crystal & symmetry & system & lab value & theory & remark & magnetic moment [μB/atom] \\
\hline
Co3InN & Pm-3m & spins ferromagnetic & - & DFT (PBE) & - & 0.53 \\
monoclinic CrF2 & P2_1/c & uniaxial strain ε = +1.5% along [100] & - & DFT (PBEsol) & - & 1.33 \\
Ba2TaRuO6 & P4/mmm & - & - & rSCAN & - & 0.11 \\
tetragonal MnPt3 & P4/mmm & - & MnPt3 (Pm-3m): saturation moment per atom = 1.01 μB & SCAN & not the ground state & 0.00 \\
tetragonal Fe2Pt3Pd3 & P-4m2 & lattice fixed to that of Fe2Pt3Ni3 & - & DFT (PBE) & - & 1.02 \\
rhombohedral InGaCuO4 & R3m & ε = +1.5% along [11-20], all other strain components zero & - & DFT (PBE) & - & 0.14 \\
rhombohedral CoNi2Cu & R3m & uniaxial strain ε = -1.2% along [11-20] & - & DFT (PBE) & - & 0.68 \\
rhombohedral CoCuAl2 & R3m & - & - & AM05 & - & 0.24 \\
orthorhombic Zr2MnSi4 & Cmcm & - & - & DFT (PBE) & - & 0.28 \\
tetragonal LiCrNbO4 & P4_322 & - & - & HSE03 & - & 0.57 \\
orthorhombic ScMnCo & Amm2 & (100) biaxial strain, ε = +2% & - & r2SCAN+rVV10 & - & 1.10 \\
monoclinic Mg5CuO6 & Cm & - & - & DFT-LDA & - & 0.08 \\
rhombohedral Li2Ni3F8 & R-3m & - & - & DFT-LDA & - & 0.46 \\
rhombohedral BaMn4O8 & R-3m & lattice fixed to that of CaMn4O8 & - & DFT (PBEsol) & - & 0.77 \\
hexagonal Mn2P & P-62m & ferromagnetic configuration & - & DFT (PBEsol) & - & 1.13 \\
cubic MoCoSi & F-43m & - & - & WC & - & 0.17 \\
trigonal ordered VS0.5Se1.5 & P3m1 & - & - & DFT (PBE) & - & 0.28 \\
tetragonal V2Ir3Cu3 & P-4m2 & pressure: 5 GPa & - & PW91 & - & 0.12 \\
orthorhombic MgGdCu5 & Pnma & - & - & PBE+U & - & 0.00 \\
CaFeO2 & P4/mmm & on the lattice of CaCuO2 & - & RPBE & - & 0.80 \\
LiV2O4 & Fd-3m & - & - & LAK & - & 0.43 \\
monoclinic Sr3V2IrO9 & C2/c & - & - & PBE+U & - & 0.07 \\
WVS4 & P-6m2 & -1% biaxial strain in the (0001) plane & - & PBE+D3(BJ) & - & 0.12 \\
triclinic Li2CuW2O8 & P-1 & ε = +3% along [100], all other strain components zero & - & DFT (PBE) & - & 0.08 \\
hexagonal ErSi2 & - & uniaxial strain ε = +2% along [0001] & - & WC & - & 0.79 \\
orthorhombic CoNi7Al8 & Pmmm & - & - & LAK & - & 0.08 \\
triclinic Re2S4Cl5 & P1 & - & - & HSE06@PBE & - & 0.09 \\
Fe2PdPt3Ni2 & Pmmm & - & - & PW91 & - & 1.16 \\
MgMnSe2 & P-4m2 & at 1 GPa & - & DFT (PBE) & - & 0.00 \\
rhombohedral BiMnO3 & R3 & - & BiMnO3 (perovskite): saturation moment per atom = 0.72 μB & optB86b-vdW & not the ground state & 0.20 \\
trigonal MnNiSe2 & P-3m1 & pressure: 2.5 GPa & - & HSE03 & - & 0.75 \\
hexagonal ReMoSe4 & P-6m2 & - & - & MS2 & - & 0.08 \\